| Compound | Symmetry | Functional | Volume [Å³/atom] | measured |
|---|---|---|---|---|
| FeNbO₄ (iron orthoniobate) | Cc, monoclinic | HSE06 | 11.1 | FeNbO4 (P2/c): volume 10.82 Å³/atom (diffraction) |
| BiCu16Zn7AlSi7Te32 | Cm | HSEsol | 26.5 | - |
| MgNiW₄N₈ | P2/m, monoclinic | r2SCAN | 10.7 | - |
| YAl3C3 | R3m | r²SCANh | 12.5 | - |
| HfTi₁₄Sn₄TcO₄₀ | P-1, triclinic | r2SCAN | 10.9 | - |
| Gd₂₅Rh₅₃ | P-6m2, hexagonal | r2SCAN | 17.7 | - |
| Ti₃CoNi₂Pt₆ | P4/mmm, tetragonal | r2SCAN | 13.9 | - |
| PrCdPSe | P3m1, trigonal | r²SCAN+rVV10 | 27.1 | - |
| In₄As₃S | I-42m, tetragonal | r²SCAN+rVV10 | 28.6 | - |
| Eu₄MgC₃P₂ | Pnma, orthorhombic | r2SCAN | 19.6 | - |
| Ag₂ZnCl₄ | Pnma, orthorhombic | r2SCAN | 24.1 | - |
| Ti4In2C3 | P63/mmc | r²SCAN+rVV10 | 13.8 | - |
| HgBeTe₂ | Pna2₁, orthorhombic | r²SCAN+rVV10 | 27.7 | - |
| Co₂RuAl₃ | P-3m1, trigonal | r2SCAN | 12.0 | - |
| Ti₃C₂O₂ | R-3m, rhombohedral | r2SCAN | 11.1 | - |
| BiW2O7 | P2/c | r2SCAN | 13.3 | - |